Simulation summary

Task: estimate the PBEsol result for O3-LiMoO₂.
Answer: unit cell dimension a 2.758 angstrom, unit-cell parameter c 16.01 angstrom, calculated density 6.374 g/cm³, mean nearest-neighbor separation 2.062 angstrom and minimum atomic pair distance r_min 2.046 angstrom
In the lab, it shows a = 2.866, c = 15.474 Å (neutron powder diffraction).

Task: estimate the PBEsol result for a (111) slab of cuprite (Cu₂O) (t_film = 7.3 Å).
Answer: calculated smallest valence-to-conduction band gap at the same k-point 0.630 eV
In experiments on bulk Cu2O (cuprite, Pn-3m), the band gap is 2.17 eV.

Q: What does PBE+D4 give for trigonal ordered Mg₀.₅Zn₀.₅Se [P3m1]?
A: The me* is 0.13 m₀.

Q: What does RPBE give for the (100) surface of BaFe2S4 [I4/m] (10.9 Å film) (remark: doubtful)?
A: The electron work function is 4.34 eV.

Q: What does PBEsol give for tetragonal RuCoPtNi(110) [P4mm] (t_film = 7.4 Å)?
A: The γ_surf is 2.79 J m-2.

Task: estimate the PBEsol result for a slab model of the (112̄0) surface of CaAlSi (~10 Å thick, indexed on the ordered crystal's axes).
Answer: density of states within about 0.2 eV of the Fermi energy 0.472 states/eV per atom

Task: estimate the LDA result for rhombohedral InScGaAlO₆ [R3].
Answer: E_f -2.80 eV atom⁻¹

Q: What does SevenNet-0 (machine-learned potential) give for trigonal Ru₃Co₂NiAl₆(101̄0) [P3̄m1] (t_film = 3.6 Å)?
A: The γ_surf is 2.38 J m-2.